VSCl (space group C2/m) was studied in r2SCAN+D3(BJ) (remark: doubtful; without LO-TO splitting), where its highest phonon wavenumber at q = 0 (without LO–TO splitting) equals 434 cm⁻¹. Within PBEsol, PbTe (lead telluride) (space group P6$_3$/mmc) (remark: without LO-TO splitting) is found to have a highest phonon wavenumber at q = 0 (without LO–TO splitting) of 108 cm⁻¹. Experiment gives PbTe (Fm-3m) a highest zone-centre phonon of 31.69 cm⁻¹ (300 K, zone-centre TO phonon). MoPt2-type VPt$_2$ was studied in MEAM (force field) (remark: without LO-TO splitting), where its highest phonon wavenumber at q = 0 (without LO–TO splitting) equals 271 cm⁻¹. Within PBEsol, intermetallic AgMgBi (space group C2/m) (remark: without LO-TO splitting) is found to have a highest phonon wavenumber at q = 0 (without LO–TO splitting) of 240 cm⁻¹. Within PBEsol, Hf3TiPb2 (space group Fmm2) (remark: without LO-TO splitting) is found to have a highest phonon wavenumber at q = 0 (without LO–TO splitting) of 245 cm⁻¹. Ge8S3SeTe4 (space group R-3m) was studied in PET-OMat-S (machine-learned potential) (remark: without LO-TO splitting), where its highest phonon wavenumber at q = 0 (without LO–TO splitting) equals 170 cm⁻¹. Within r2SCAN, Ga7P3As3Sb (space group R3m) (-1.2% uniaxial strain along [0001]) (remark: without LO-TO splitting) is found to have a highest phonon wavenumber at q = 0 (without LO–TO splitting) of 382 cm⁻¹. Ag5Pd (space group R32) was studied in PBEsol (remark: without LO-TO splitting), where its highest phonon wavenumber at q = 0 (without LO–TO splitting) equals 186 cm⁻¹. Within PBEsol, RhPdO2 (space group R-3m) (remark: without LO-TO splitting) is found to have a highest phonon wavenumber at q = 0 (without LO–TO splitting) of 674 cm⁻¹. When it is measured, the highest zone-centre phonon is 664 cm⁻¹ (delafossite, A1g, highest of Raman-active modes only, Raman scattering). Within PBEsol, Ba2Te2SeS (space group P1) (-1.2% biaxial strain in the (001) plane) (remark: without LO-TO splitting) is found to have a highest phonon wavenumber at q = 0 (without LO–TO splitting) of 200 cm⁻¹. Within HSE06, Mg2Sc2MoWO8 (space group C2/m) (remark: not the ground state; without LO-TO splitting) is found to have a highest phonon wavenumber at q = 0 (without LO–TO splitting) of 659 cm⁻¹. BaSi2 (space group P6/mmm) (-3% biaxial strain in the (11-20) plane) was studied in PBEsol (remark: without LO-TO splitting), where its highest phonon wavenumber at q = 0 (without LO–TO splitting) equals 434 cm⁻¹. When BaSi2 (orthorhombic, Pnma) is measured, the highest zone-centre phonon is 486 cm⁻¹ (film, Raman microscopy). Within PBEsol, intermetallic LaYPtZn (space group Amm2) (remark: without LO-TO splitting) is found to have a highest phonon wavenumber at q = 0 (without LO–TO splitting) of 175 cm⁻¹. Within PBEsol, BeCd$_3$Te$_3$S (space group Cm) (using the BeZn$_3$Te$_3$S cell parameters) (remark: without LO-TO splitting) is found to have a highest phonon wavenumber at q = 0 (without LO–TO splitting) of 667 cm⁻¹. Within rigid-ion Morse (force field), ZrGeO$_4$ (space group I4$_1$/a) (ε$_{biax}$ = +1.6% in the (100) plane) (remark: without LO-TO splitting) is found to have a highest phonon wavenumber at q = 0 (without LO–TO splitting) of 889 cm⁻¹. As measured, unstrained ZrGeO4 (I41/a) has a highest zone-centre phonon of 802 cm⁻¹ (powder, Raman spectroscopy). Within PBEsol, intermetallic CaMgZn$_2$Al (space group I$\bar{4}$m2) ((001)-plane biaxial strain: +1.5%, cell clamped out of plane) (remark: without LO-TO splitting) is found to have a highest phonon wavenumber at q = 0 (without LO–TO splitting) of 261 cm⁻¹. PdO$_2$ (palladium oxide) (space group P$\bar{3}$m1) was studied in LDA+U (remark: without LO-TO splitting), where its highest phonon wavenumber at q = 0 (without LO–TO splitting) equals 599 cm⁻¹. Pb$_7$Se$_2$Te$_5$ (space group C2/m) was studied in PBEsol (remark: without LO-TO splitting), where its highest phonon wavenumber at q = 0 (without LO–TO splitting) equals 123 cm⁻¹. KIrTe2 (space group P-3m1) was studied in HSE06 (remark: without LO-TO splitting), where its highest phonon wavenumber at q = 0 (without LO–TO splitting) equals 190 cm⁻¹. Within LDA, zinc-blende InN (at a pressure of 5 GPa) (remark: without LO-TO splitting) is found to have a highest phonon wavenumber at q = 0 (without LO–TO splitting) of 493 cm⁻¹. Measurements on InN (F-43m) find a highest zone-centre phonon of 457 cm⁻¹ (film, Raman scattering). Ca$_2$CdZnTe$_2$Se$_2$ (space group Pmm2) was studied in PBEsol (remark: without LO-TO splitting), where its highest phonon wavenumber at q = 0 (without LO–TO splitting) equals 226 cm⁻¹. HgMn$_3$S$_2$Te$_2$ (space group R3m) was studied in PBEsol (remark: not the ground state; without LO-TO splitting), where its highest phonon wavenumber at q = 0 (without LO–TO splitting) equals 309 cm⁻¹. Within HSE06, C49 HfSi$_2$ (remark: without LO-TO splitting) is found to have a highest phonon wavenumber at q = 0 (without LO–TO splitting) of 451 cm⁻¹. NbGa3 (space group I4/mmm) (+0.8% uniaxial strain along [001]) was studied in PBEsol (remark: without LO-TO splitting), where its highest phonon wavenumber at q = 0 (without LO–TO splitting) equals 251 cm⁻¹.